First-principles data

[r²SCAN] tetragonal Ti2NiRuSb2 in #122 (remark: without LO-TO splitting): highest optical phonon frequency at Γ = 287 cm-1
[r²SCAN+rVV10] MgHgSe2 in R3m (remark: without LO-TO splitting): highest optical phonon frequency at Γ = 276 cm-1
[r²SCAN] cubic Ba2PdZrO6 in #225 (remark: without LO-TO splitting): highest optical phonon frequency at Γ = 749 cm-1
[r²SCAN+rVV10] triclinic Ca2Bi10O17 in #1 (remark: without LO-TO splitting): highest optical phonon frequency at Γ = 673 cm-1
[r²SCAN] α-CsHF2 in #140 (remark: without LO-TO splitting): highest optical phonon frequency at Γ = 1344 cm-1
[r²SCAN+rVV10] orthorhombic C5H4CuN3O in #62 (remark: without LO-TO splitting): highest optical phonon frequency at Γ = 3193 cm-1
[r²SCAN+rVV10] monoclinic NaBaSbS3 in #14 (remark: without LO-TO splitting): highest optical phonon frequency at Γ = 353 cm-1
[r²SCAN] trigonal ZnPtF6 in #163 (remark: without LO-TO splitting): highest optical phonon frequency at Γ = 644 cm-1
[r²SCAN] trigonal MgPtAsO6 in #163 (remark: without LO-TO splitting): highest optical phonon frequency at Γ = 698 cm-1
[r²SCAN] tetragonal InS in #139 (remark: has imaginary modes; without LO-TO splitting): highest optical phonon frequency at Γ = 300 cm-1; vs observed: InS (Pnnm): highest zone-centre phonon = 317.6 cm⁻¹ (single crystal, 300 K, Raman scattering)
[PBEsol+U] AlWO4 in Cmmm (remark: without LO-TO splitting): highest optical phonon frequency at Γ = 851 cm-1
[r²SCAN] Cu2GaAlSe4 in I-4 (remark: without LO-TO splitting): highest optical phonon frequency at Γ = 348 cm-1